TbPO$_{4}$ [I4$_{1}$/amd] by RPBE (remark: of the electrons alone, at long wavelengths) → refractive index 1.80, birefringence 0.128; vs experiment: refractive index 1.866 (at 589 nm, along c)
Cr$_{2}$ZnO$_{4}$ [Fd-3m], structure optimized with r2SCAN+U by r2SCAN+U with independent particles and G0W0's gap, at long wavelengths → refractive index 2.12, birefringence 0.00552
rhombohedral Bi$_{2}$Te$_{3}$, r2SCAN+rVV10 optimized structure by hybrid DFT (HSE06) (remark: on the structure from r²SCAN+rVV10, of the electrons alone, at long wavelengths) → refractive index 4.78, birefringence 1.00; vs experiment: refractive index 9.2 (single crystal, at 11000 nm, 118 K, infrared)
natisite-type TiLi$_{2}$GeO$_{5}$, r2SCAN+rVV10 optimized structure by DFT (r2SCAN) (remark: of the electrons alone, at long wavelengths) → refractive index 1.88, birefringence 0.0767